Formula	Space group	Case	Theory	Remark	Result	measured
Ta3B2	P4/mbm	Ta-site In (12-fold site), 1/18 substitution	r2SCAN+rVV10	-	substitutional energy 2.41 eV	-
RbIn4	I4/mmm	neutral In vacancy (5-fold site), 25-atom cell	DFT-PBEsol	-	average DOS within approximately ±0.4 eV of the Fermi level 0.426 states/eV per atom	-
Tl2ReCl2Br4	C2/m	(110) surface, 23.0 Å film	DFT-HSE06	not the ground state	electron affinity χ 4.32 eV	-
(001) AlGaTi surface	I4_1/amd	slab thickness = 18.0 Å	DFT-r2SCAN	-	calculated band gap 0.00 eV	-
PtGeSb	P2_1/c	-	SG4	-	average DOS within approximately ±0.4 eV of the Fermi level 0.174 states/eV per atom	-
ordered Cd0.25Zn0.75Se0.625S0.125Te0.25	Cm	-	DFT-HSE06	-	mass per unit volume 5.281 g/cc; avg. NN distance r_NN 2.495 Å; lattice parameter a 14.42 Å; cell length b 8.318 Å; lattice parameter c 8.347 Å; conventional unit cell angle β 125.3 degrees	-
HFeO2	P1	Fe-site Zn (site 2 of 2), 1/16 substitution	DFT-HSE06	doubtful: the run may have ended in a false, metastable or unconverged electronic or spin state	calculated largest eigenvalue gap in the neighborhood of the Fermi level 1.362 eV; calculated E_LUMO − E_HOMO 1.362 eV; total spin magnetic moment of the cell 2 Bohr magnetons	-
rock salt KCl	Fm-3m	-	DFT-PBEsol	-	V/N 30.5 Å3/atom	volume = 30.94 Å³/atom (diffraction)
MoZr2Ti2C5	R3m	neutral C vacancy (site 5 of 5), 40-atom supercell	BEEF-vdW	doubtful: the average over energy may be far from the value at the Fermi level itself, and can even change the other way	average DOS within approximately ±0.4 eV of the Fermi level 0.262 states/eV per atom	-
TaTiMg	P4/nmm	-	DFT-r2SCAN	-	lattice parameter a 3.284 Å; lattice parameter c 10.69 Å; mass per unit volume 7.293 g/cc; avg. NN distance r_NN 2.878 Å; shortest nearest-neighbor distance 2.789 Å	-
SrGe2As2	R-3m	2D slab, 1 monolayer	MGGAC	-	electron affinity χ 3.76 eV	-
Ni3In4	C2/m	(001) surface, 9.8 Å film	DFT-r2SCAN	-	average DOS within approximately ±0.2 eV of the Fermi level 0.600 states/eV per atom	-
BiGa2Sr5	I4/mcm	Ga-site Sn (site 2 of 2), dopant: Sn, 25%	DFT-PBEsol	-	average DOS within approximately ±0.4 eV of the Fermi level 0.738 states/eV per atom	-
NiCo8Cu2	C2/m	-	EAM (force field)	-	G_H 64.08 GPa; Hill-averaged Young's modulus 170.6 GPa; maximum phonon frequency at Γ (simulation cell) 297.1 1/cm; ν_VRH 0.332; longitudinal sound velocity v_l (polycrystalline) 5.366 km/s; S-wave velocity of the polycrystalline material 2.694 km/s	-
Sn3Se3S	-	2D slab	DFT-PBEsol	-	electron affinity χ 4.69 eV	-
AlCo3Mn5Nb3	P3m1	neutral Nb vacancy (next to 3 Al, 6 Co, 6 Mn and 1 Nb), vs. pure elements, 36 atoms/cell	DFT-r2SCAN	doubtful: the cells may be in different spin or electronic states, so their differences needn't come from the stated change	formation enthalpy -0.06 eV	-